DFT results

We ran PBE on NiAs2 in Fm-3m and found that its bulk modulus B is 118 GPa. We ran PBEsol on CrO₄W in P4̄2₁m (biaxial ε∥ = +3%, (110) plane) and found that its net magnetic moment μ is 0.00 μ_B/atom. When CuNiV in Imm2 (uniaxial [001] strain of +3%) is calculated with vdW-DF-cx (remark: doubtful: it includes the strain energy of another functional's geometry), the strain energy Es is 7.230 meV/atom. Experiment gives unstrained O4TaY (P2/c) a volume of 12.25 Å³/atom (diffraction). We ran LDA on M'-type O₄TaY (biaxial ε∥ = -1.5%, (100) plane) and found that its mean atomic volume is 11.5 A^3/atom. We ran PBE on NaO₄VY in I4mm and found that its electronic density of states near the Fermi level (within about 0.2 eV) is 0.509 states/eV per atom, its spin polarization ratio near the Fermi energy is 87.91 % and its largest single-site spin moment (m_max) is 0.750 Bohr magnetons. We ran PET-MAD-S 1.6 (machine-learned potential) on Al₆CuRu₂ in C2/m (shear strain of +1.5% between the [010] and [100] directions) and found that its strain energy Es is 1.161 meV/atom and its σ_shear is 1.822 GPa. We ran PBEsol on delta-NNb and found that its electronic density of states near the Fermi level (within about 0.2 eV) is 0.495 states/eV per atom and its Fermi velocity averaged over the Fermi surface is 8.355 10⁵ m/s. We ran LDA on As₂MnNb in P3̄m1 (biaxial ε∥ = -1%, (0001) plane) and found that its net magnetic moment μ is 0.49 μ_B/atom. We ran PET-OMat-S+D3(BJ) (machine-learned potential) on In2GaSb3 in Cmc21 and found that its arithmetic mean of the Voigt and Reuss shear moduli is 21.75 GPa and its Hill Young's modulus EH is 56.06 GPa. When MgMn₂Se₃ in Cmcm (+3% biaxial (001) strain at constant perpendicular cell length) is calculated with PET-OMat-S (machine-learned potential), the strain energy Es is 14.85 meV/atom and the mean in-plane stress σ∥ (positive = tensile) is 3.843 GPa. When C₂Co₃Mg₂Ni₃ in P4mm is calculated with LDA, the heat of formation is -0.19 eV atom⁻¹. We ran GW (G0W0@PBE) on HgMgS₃Zn in P3m1 (biaxial ε∥ = -1.6%, (0001) plane) and found that its theoretical band gap is 1.60 eV. When Ca₈O₁₀SnZn in R3̄m is calculated with MACE-MPA-0 (machine-learned potential), the mean atomic volume is 14.0 A^3/atom. We ran GW (G0W0@PBE) on Cd2ZnS2Se in P3m1 and found that its theoretical minimum direct band gap is 1.177 eV. In the lab, unstrained AlRu (Pm-3m) shows a volume of 13.39 Å³/atom (diffraction). We ran r²SCAN+rVV10 on B2 AlRu (uniaxial [001] strain of -0.8%) and found that its mean atomic volume is 13.2 A^3/atom. When Pb2AlNbO6 in P4/mmm is calculated with MACE-MPA-0 (machine-learned potential), the heat of formation is -2.23 eV atom⁻¹.